Calculated properties

According to Buckingham (force field), titanium dioxide-B (+2.4% strain applied along the [010] axis) has a V/N of 12 Å^3/atom. When unstrained TiO2 (P42/mnm) is measured, the volume is 10.39 Å³/atom (300 K, diffraction).

According to PBE+D3(BJ), MoSeTe (P-6m2) (+1% biaxial strain in the (0001) plane) has a V/N of 22 Å^3/atom.

At the PET-MAD-S 1.6+D3(BJ) (machine-learned potential) level, Mo4S3Se4Te (Cm) shows a V/N of 20 Å^3/atom.

According to EAM (force field), WMo (Cmmm) (+1% uniaxial strain along [001]) has a V/N of 16 Å^3/atom.

At the MACE-MPA-0+D3(BJ) (machine-learned potential) level, AlNbN2Br2 (Pm, #6) (biaxially strained by +1% in the (100) plane) (remark: doubtful: it relaxed to a cell whose proportions differ from the given one's by over 8%) shows a V/N of 19 Å^3/atom.

At the DFT (PBE) level, Fe2PtBC (Cmcm, #63) shows a V/N of 10 Å^3/atom.

According to MACE-MPA-0 (machine-learned potential), dititanium carbide (R-3m, #166) (biaxially strained by -1.5% in the (10-10) plane) has a V/N of 13 Å^3/atom.

According to MACE-MPA-0 (machine-learned potential), B2 ZrRh has a V/N of 18 Å^3/atom. Experiment gives ZrRh (Pm-3m) a volume of 17.89 Å³/atom (diffraction).